First-principles data

| Crystal | Symmetry | measured | Method | Cell volume per atom [Å3/atom] |
|---|---|---|---|---|
| ZnCdTe₂ | P3m1, No. 156 | - | bond-order (force field) | 30.7 |
| hexagonal MoTe₂ | - | volume = 24.96 Å³/atom (diffraction) | DFT-LDA | 23.7 |
| Hf2TiVSi8 | Cm | - | DFT (PBEsol) | 14.7 |
| Y4SbAsS3 | P-6m2 | - | DFT (PBE) | 26.2 |
| CuCo₂ | P2/m, No. 10 | - | MEAM (force field) | 11.5 |
| zinc-blende ZnS | - | volume = 19.09 Å³/atom (diffraction) | PET-OMAD-S (machine-learned potential) | 19.2 |
| Fe3Co2Ni | P-3m1 | - | SevenNet-l3i5 (machine-learned potential) | 11.0 |
| Ag₄NaKS₃ | Cm, No. 8 | - | DFT (r2SCAN) | 21.7 |
| ellisite (Tl₃AsS₃) | - | volume = 26.41 Å³/atom (diffraction) | DFT (r2SCAN) | 27.6 |
| MoW | Imma, No. 74 | - | MACE-MPA-0 (machine-learned potential) | 15.9 |
| MoReS2Te2 | Imm2 | - | PET-OMAD-S (machine-learned potential) | 21.4 |
| La3Pb7 | Cmmm | - | DFT (r2SCAN) | 30.9 |